Calculated properties

Zn2SnGeAs4 (I-4) | SevenNet-0 (machine-learned potential) (remark: without LO-TO splitting) | ω$_{max}$(Γ) 215 cm⁻¹
Rh$_6$Ti$_2$B (Fm$\bar{3}$m), neutral O$_\text{i}$ defect, 36-atom cell, from the pure elements | DFT (PBEsol) | formation enthalpy -0.10 eV
orthorhombic MgGeN2 (Pna21), Bi substituting for Ge, 1 in 8 | hybrid DFT (HSE06) | substitution energy 4.62 eV
Hf$_4$Te$_3$SeH$_4$I$_4$ (R3m) | DFT (LDA) (remark: doubtful: it includes the strain energy of another functional's geometry) | HfTeHI–HfSeHI mixing energy (R3m endmembers as reference) 1.871 meV atom⁻¹
Ga$_3$ZnCa (I4mm), (1 0 0) slab, 4.1 Å film | DFT (PBEsol) | surface formation energy 0.94 J/m^2
3R-WS2 (R3m), sheet, 1 layer | r2SCAN+D3(BJ) | E$_{vac}$ − E$_{CBM}$ 3.93 eV
Ti$_4$BaS$_8$ (R$\bar{3}$m), Se$_\text{S}$ defect (site 1 of 2), 12.5% Se | r2SCAN+D3(BJ)-ATM | electronic DOS in a window of about ±0.4 eV centered on the Fermi energy 0.527 states/eV per atom
tetragonal hafnia, (1 0 1) slab, 11.7 Å film | DFT (PBEsol) | ionization potential (IP) 6.80 eV
sodium zinc arsenate (I$\bar{4}$) | SevenNet-l3i5 (machine-learned potential) | V/N 15.2 A^3/atom
Al$_2$Cu$_2$S$_3$Se (C2), Co$_\text{Cu}$ defect, 1 in 8 | hybrid DFT (HSE06) | substitution energy -0.01 eV
YCuBi2 (P4/nmm), (100) surface, 9.0 Å film | BLYP | vacuum work function 3.39 eV
hexagonal CsAlF4 (P-62m), Ga substituting for Al, 1 in 6 | DFT (LDA) (remark: doubtful: it includes the strain energy of another functional's geometry) | substitution energy 3.92 eV
O'3-sodium nickelate (C2/m), (1 0 0) slab, 5.0 Å film | DFT (r2SCAN) | maximum local spin moment 0.632 Bohr magnetons
Al$_5$CoIr$_4$ (P4/mmm) | HSE12s | net spin moment 0.10 μ_B/atom
Nb2O5 (P-1) | hybrid DFT (HSE06) | V/N 13.8 A^3/atom [expt.: Nb2O5 (C2/c): volume 11.91 Å³/atom (diffraction)]
In$_3$Sc$_2$YN$_6$ (Cm), neutral V$_\text{N}$ defect (next to 3 In, 2 Sc and 1 Y), 24-atom cell | WC (remark: doubtful) | total spin magnetic moment of the cell 0.002 Bohr magnetons | maximum local spin moment 0.000 Bohr magnetons